compound	space group	case	functional	remark	result	experiment
M-YTaO4	C2/c	-	r2SCAN meta-GGA	-	calculated E<sub>g</sub>^dir 4.81 eV	optical gap = 5.0 eV (single crystal, absorption edge from Tauc plots of polarized transmittance)
trigonal Ti<sub>2</sub>CH<sub>2</sub>	P-3m1	spin-orbit: if heavy	phonons alone in r2SCAN, at 300 K	-	resistivity due to phonon scattering at 300 K, calculated with the r2SCAN functional and any correction for spin-orbit interaction 8.02 micro-ohm cm; electron λ<sub>mfp</sub> (300 K, r2SCAN, any SOC correction applied) 24.9 nm	-
trigonal W<sub>2</sub>AlTlO<sub>8</sub>	P-3m1	-	r2SCAN+rVV10	-	formation energy -2.4 eV atom⁻¹	-
orthorhombic ScY<sub>2</sub>H<sub>3</sub>O<sub>3</sub>	Imm2	-	r2SCAN meta-GGA	-	magnetization M 0.0 μB per atom	-
rhombohedral VLiS<sub>2</sub>	R3m	-	DFT (PBEsol)	-	formation energy -1.2 eV atom⁻¹	-
Sc4As3Te	R-3m	-	DFT (PBEsol)	-	formation energy -1.4 eV atom⁻¹	-
orthorhombic AlMgLi<sub>2</sub>BTe<sub>5</sub>	C222<sub>1</sub>	-	B3LYP	-	formation energy -0.7 eV atom⁻¹	-
Nb3SiO6F6	Im-3m	-	r2SCAN meta-GGA	-	bulk modulus B<sub>0</sub> 167 GPa	-
cubic AlNiSi	F-43m	(111)-oriented surface, no spin	r2SCAN meta-GGA	-	specific surface energy 1.7 J m⁻²	-
Ni20Cd9	P321	-	r2SCAN meta-GGA	-	atomic volume 14 Å³ per atom	-
monoclinic YCI	C2/m	-	r2SCAN+D4	-	formation energy -1.1 eV atom⁻¹	-
tetragonal ZrSrSb	P4/nmm	(001)-oriented surface	r2SCAN meta-GGA	-	specific surface energy 0.3 J m⁻²	-
monoclinic Ni<sub>2</sub>TcNb<sub>5</sub>B<sub>6</sub>	Cm	(001)-oriented surface, no spin	r2SCAN meta-GGA	-	specific surface energy 3.2 J m⁻²	-
trigonal Al<sub>3</sub>Mg	P3m1	spin-orbit: if heavy	r2SCAN meta-GGA	-	logarithmic average phonon frequency ω<sub>log</sub> in r2SCAN, including any spin-orbit correction 17.7 meV; r2SCAN London penetration depth λ<sub>L</sub> in the clean limit, including any SOC correction 37 nm; intrinsic coherence length ξ<sub>0</sub> (r²SCAN, SOC-corrected where applicable) 497 nm; r2SCAN Fermi-surface spread of the superconducting gap Δ<sub>k</sub>, including any spin-orbit correction 30 %; λ⟨ω²⟩ (r2SCAN, with any SOC correction) 286 meV²	-
rhombohedral BC<sub>2</sub>N	R3m	(11-20)-oriented surface	r2SCAN meta-GGA	-	ionization energy 5.5 eV	-
InGaSe3	Cm	bands: hse06, direction: fastest, kelvin: 300, field: 100, length: 50	ensemble Monte Carlo (on r2SCAN's valleys corrected by HSE06)	-	peak electron drift velocity 1.47 10⁷ cm/s; field strength at which the electron drift velocity rises to 90% of its maximum 22 kV/cm; electric field at peak electron drift velocity 29 kV/cm; relative decrease in electron velocity between the peak-velocity field and twice that field 27 %; electron v<sub>d</sub> (100 kV/cm) 0.82 10⁷ cm/s; average electron energy at 100 kV/cm 0.735 eV	-
rhombohedral ScSiTe<sub>3</sub>	R-3	temperature: 600, bands: hse06, carriers: electrons, doping: 19	AMSET without the carriers' screening of phonons (r2SCAN's bands fitted to HSE06's, with spin-orbit coupling)	-	electron mobility at 600 K (AMSET) 25 cm2/V·s; electron drift mobility along the second-best axis at T = 600 K from AMSET 37 cm2/V·s; fraction of electron scattering due to polar phonons in the pure crystal at 600 K 97 %; polar optical phonon scattering rate of electrons in the pure crystal at 600 K 95.1 per ps; AMSET-calculated mobility at 600 K for an electron concentration of 10¹⁹ cm⁻³ 19 cm2/V·s; σ (AMSET, n<sub>e</sub> = 10¹⁹ cm⁻³, T = 600 K) 30 S/cm	-
BiO2	C2/c	-	r2SCAN meta-GGA	-	density 9.34 g/cm3; signed distance to the hull of all other phases (positive above) -1 meV per atom; cohesive energy per atom 3.75 eV atom⁻¹	-
K3NaGa4O8	P21/c	-	r2SCAN meta-GGA	-	density 3.95 g/cm3; signed distance to the hull of all other phases (positive above) 0 meV per atom; cohesive energy per atom 4.38 eV atom⁻¹	-
rhombohedral Zr<sub>3</sub>Mg<sub>4</sub>N<sub>7</sub>	R3	-	r2SCAN meta-GGA	-	atomic volume 11 Å³ per atom	-
GaN	Pm-3n	(110) surface	r2SCAN meta-GGA	-	ionization energy 5.8 eV	GaN (P63mc): ionisation energy = 7.5 eV (p-type; sum of electron affinity and band gap)
hexagonal Zn<sub>3</sub>Co	P6<sub>3</sub>/mmc	(21-30)-oriented surface	r2SCAN meta-GGA	-	work function Φ 4.4 eV	-
Cs2MnWN4	Cm	(001) surface	r2SCAN meta-GGA	perhaps lowered by a distortion	specific surface energy 0.5 J m⁻²	-
rhombohedral MgSi<sub>10</sub>C<sub>10</sub>	R3m	(11-23)-oriented surface	r2SCAN meta-GGA	may be polar	specific surface energy 3.1 J m⁻²	-
monoclinic Zn<sub>2</sub>Ti<sub>4</sub>O	C2/m	-	r2SCAN meta-GGA	-	formation energy -1.0 eV atom⁻¹	-
chalcopyrite SnMgSb<sub>2</sub>	-	-	r2SCAN+rVV10	-	calculated energy band gap 0.8 eV	-
hexagonal Bi<sub>2</sub>Mn<sub>3</sub>Sb	P6<sub>3</sub>/mmc	-	r2SCAN meta-GGA	-	maximum local magnetic moment 4.08 μ_B; saturation magnetisation μ_0M_s 0.97 T; magnitude of the spin polarization at the Fermi level 14 %; energy by which FM order is favored over the best competing order 24 meV per magnetic atom	-
hexagonal MoO<sub>3</sub>	P6<sub>3</sub>/m	-	r2SCAN meta-GGA	with a line 87% as strong at 217 cm⁻¹	frequency of the most intense Raman mode in the 120–400 cm⁻¹ range 253 cm-1	-
L12-ordered Pt<sub>3</sub>Co	-	-	r2SCAN meta-GGA	-	shear elastic modulus 96 GPa; Young's modulus (Y) 255 GPa	-
rhombohedral Bi<sub>2</sub>SbTe	R-3m	-	r2SCAN+rVV10	-	density 8.57 g/cm3; signed distance to the hull of all other phases (positive above) 84 meV per atom; cohesive energy per atom 2.64 eV atom⁻¹; electronic density of states at the Fermi level N(E<sub>F</sub>) 0.73 per eV per atom	-
Mn5Si3-type Y<sub>5</sub>Si<sub>3</sub>	-	-	r2SCAN+rVV10	-	bulk modulus B<sub>0</sub> 77 GPa	-
cubic Ru<sub>6</sub>Nb<sub>2</sub>B	Fm-3m	(111)-oriented surface	r2SCAN meta-GGA	-	work function Φ 5.0 eV	-